Formula  Symmetry  Functional  Remark  Heat of formation [eV per atom]  expt.
tetragonal CuTaF₆  P4₂/mcm  PET-MAD-S 1.6 (machine-learned potential)  -  -2.91  -
monoclinic Li₂SiSe₃  Cc  rVV10  doubtful: it includes the strain energy of another functional's geometry  -0.86  -
rhombohedral NaCu₃S₂  R3̄m  PBEsol  -  -0.30  -
tetragonal Mn₄NiAl₅  P4/mmm  PET-OMat-S (machine-learned potential)  -  -0.37  -
Mg3S2Se  R3m  PET-OMat-S (machine-learned potential)  -  -1.36  -
monoclinic Zr₂NbSnS₈  P2/m  BEEF-vdW  -  -1.14  -
monoclinic Cd₂Ta₃O₈  C2/m  LDA  -  -2.46  -
orthorhombic cuprous oxide  Imma  PBEsol  -  -0.29  Cu2O (cuprite, Pn-3m): formation enthalpy -168.6 kJ/mol (298 K)
monoclinic CuAu₅  P2/m  r²SCAN  doubtful: it includes the strain energy of another functional's geometry  -0.01  -
orthorhombic AgAu₄InSn₂  Pmm2  PET-MAD-S 1.6 (machine-learned potential)  doubtful: it relaxed to a cell whose proportions differ from the given one's by over 8%  0.00  -
monoclinic Zr₄Te₃Se₅  Pm  r²SCAN  -  -1.32  -
trigonal V₃Se₂Te₄  P3m1  LDA  doubtful: it includes the strain energy of another functional's geometry  -0.38  -
trigonal Sn₂ZrSe₄Te₂  P3̄m1  r²SCAN  doubtful: it includes the strain energy of another functional's geometry  -0.68  -
tetragonal MnPt₇Si₂  I4/mmm  PET-OMat-S (machine-learned potential)  -  -0.59  -
rhombohedral perovskite potassium niobate  -  MACE-MPA-0 (machine-learned potential)  -  -2.60  KNbO3 (orthorhombic perovskite, Amm2): formation enthalpy -1336 kJ/mol (powder, 298 K, oxide melt solution calorimetry with thermochemical cycle)
rhombohedral FeMn₂TiO₆  R3  r²SCAN  -  -2.31  -
tetragonal LiIn₂BiSe₂  I4̄m2  PET-MAD-S 1.6 (machine-learned potential)  -  -0.66  -
In2SnC  P63/mmc  HSE06  -  0.68  -
cubic RuPdAs  F4̄3m  r²SCAN  -  -0.24  -
Au3NbS3Se  R3m  LDA  doubtful: it includes the strain energy of another functional's geometry  -0.37  -
orthorhombic AgHg₂InS₄  Pmn2₁  r2SCAN+SOC  doubtful: it includes the strain energy of another functional's geometry  -0.42  -
MnS2  P-3m1  rev-vdW-DF2  -  -0.69  MnS2 (Pa-3): formation enthalpy -53.5 kcal/mol (298 K)
MgSc2SiN4  I-42m  SevenNet-0 (machine-learned potential)  -  -1.38  -
tetragonal Cs₂BaCdAs₂  I4mm  HSE06  -  -0.65  -